Calculated properties

HSE06 run on MnAu₄Ag (P4/mmm), (1 0 1) slab, 6.3 Å thick (remark: not the ground state) finished: electronic density of states near the Fermi level (within about 0.2 eV) = 0.267 states/eV per atom, near-EF spin polarization = 11.66 %, largest local magnetic moment (spin contribution) = 4.511 Bohr magnetons
GGA-PBEsol run on ZrPd₂ (I4/mmm), neutral Zr on the Pd site, simulation box of 27 atoms finished: electronic density of states near the Fermi level (within about 0.4 eV) = 0.567 states/eV per atom
r²SCAN run on plutonium monobismuthide (PuBi) (Fm3̄m) (remark: not the ground state) finished: average volume per atom = 33.9 Å3/atom
HSEsol run on CaRuCoSi2 (I-4m2), (100) surface, 6.0 Å film finished: WF = 4.36 eV
r²SCAN+SOC run on Ti2CSb (P63/mmc), (10-10) surface, 5.6 Å film finished: WF = 3.19 eV
r²SCAN run on TaNiSi (Pnma), (1 0 0) slab, 6.2 Å thick finished: WF = 4.85 eV
r²SCAN run on ZrPdIn₂ (Cmcm), (1 1 0) slab, 8.1 Å thick finished: WF = 3.46 eV
GGA-PBEsol run on CuFe₄NiO₈ (C2/m), Fe-site Mn (4-fold site), Mn doping level: 25% (remark: doubtful: the moment doesn't fit the electron count, so bands are partly filled on this k-mesh) finished: electronic density of states near the Fermi level (within about 0.4 eV) = 0.701 states/eV per atom, near-EF spin polarization = -27.88 %, total spin moment ms of the cell = 8.493 Bohr magnetons, largest local magnetic moment (spin contribution) = 3.259 Bohr magnetons
r²SCAN+SOC run on wurtzstannite copper cadmium germanium sulfide, Ge-site Bi, substituted fraction x = 1/4 finished: computed largest spacing between adjacent energy levels near the Fermi level = 0.901 eV, computed E_LUMO − E_HOMO = 0.000 eV [measured: undoped Cu2CdGeS4 (orthorhombic, Pmn21): band gap = 2.05 eV]
vdW-DF2 run on palmierite-type strontium orthovanadate finished: computed largest spacing between adjacent energy levels near the Fermi level = 3.639 eV, computed E_LUMO − E_HOMO = 3.639 eV [measured: band gap = 3.45 eV (powder, 295 K, UV-visible diffuse reflectance)]
HSE06 run on Hf₄VGa₃ (I4/mcm), (1 0 0) slab, 10.4 Å thick finished: electronic density of states near the Fermi level (within about 0.2 eV) = 0.629 states/eV per atom
r²SCAN run on TaRhZn2 (Cmm2) finished: lattice constant a = 4.223 Å, b-axis lattice constant = 4.226 Å, cell length c = 6.619 Å, mass density = 11.66 g cm⁻³, average nearest-neighbour interatomic distance = 2.634 Å, average distance between Ta and its 14 nearest neighbours = 2.893 Å
PET-OMat-S (machine-learned potential) run on Ta₄NiPt₃Si₄ (P4̄3m) finished: ΔEf = -0.35 eV/atom
r²SCAN run on Rh₃GeBi₂ (Cmc2₁) finished: lattice constant a = 11.70 Å, b-axis lattice constant = 6.771 Å, cell length c = 5.757 Å, mass density = 11.64 g cm⁻³, average nearest-neighbour interatomic distance = 2.551 Å, separation of the closest pair of atoms = 2.450 Å
BLYP run on Ta₄NiPt (I422) finished: average volume per atom = 17.4 Å3/atom
GGA-PBEsol run on ScFeSi (I4/mmm), (100) surface, 5.8 Å film finished: computed Eg = 0.00 eV
GGA-PBEsol run on Bi₂Fe₄O₉ (Pbam), Bi-site Zn, substituted fraction x = 1/4 (remark: not the ground state; doubtful: the moment doesn't fit the electron count, so bands are partly filled on this k-mesh) finished: electronic density of states near the Fermi level (within about 0.4 eV) = 0.623 states/eV per atom, near-EF spin polarization = -43.40 %, total spin moment ms of the cell = 22.52 Bohr magnetons, largest local magnetic moment (spin contribution) = 3.327 Bohr magnetons
HSE03 run on CaIn₂TiO₆ (R3), neutral native Ca interstitial, simulation box of 40 atoms (remark: doubtful: the moment doesn't fit the electron count, so bands are partly filled on this k-mesh) finished: computed largest spacing between adjacent energy levels near the Fermi level = 2.881 eV, computed E_LUMO − E_HOMO = 0.000 eV, total spin moment ms of the cell = 1.75 Bohr magnetons, largest local magnetic moment (spin contribution) = 0.704 Bohr magnetons
r²SCAN run on Ca₂Pd₄AgSb₃ (P4̄m2), Pd-site In (site 1 of 3), In doping level: 25% finished: electronic density of states near the Fermi level (within about 0.4 eV) = 0.325 states/eV per atom
rev-vdW-DF2 run on TaPt₂Pd (Pmmn), Ta-site Hf, substituted fraction x = 1/8 finished: electronic density of states near the Fermi level (within about 0.4 eV) = 0.475 states/eV per atom
HSE06 run on Ta₂NbP, (010) slab, ca. 14 Å thick, in the ordered crystal's own setting, outermost Nb sites occupied by Mo finished: electronic density of states near the Fermi level (within about 0.2 eV) = 0.449 states/eV per atom
HSE06+D3 run on ordered ZnCl₁.₅Br₀.₅ (Pmm2), Cl-site Se (site 3 of 3), substituted fraction x = 1/12 finished: computed largest spacing between adjacent energy levels near the Fermi level = 2.249 eV, computed E_LUMO − E_HOMO = 2.249 eV, total spin moment ms of the cell = 1 Bohr magnetons, largest local magnetic moment (spin contribution) = 0.554 Bohr magnetons
HSE06 run on tavorite-type HFeSO₅, neutral S vacancy, simulation box of 32 atoms (remark: not the ground state) finished: computed largest spacing between adjacent energy levels near the Fermi level = 1.336 eV, computed E_LUMO − E_HOMO = 0.266 eV, total spin moment ms of the cell = 18 Bohr magnetons, largest local magnetic moment (spin contribution) = 4.201 Bohr magnetons
vdW-DF run on SnB2O3F2 (P31m) finished: computed largest spacing between adjacent energy levels near the Fermi level = 4.765 eV, computed E_LUMO − E_HOMO = 4.765 eV [measured: band gap = 5.1 eV (powder, UV-vis reflectance)]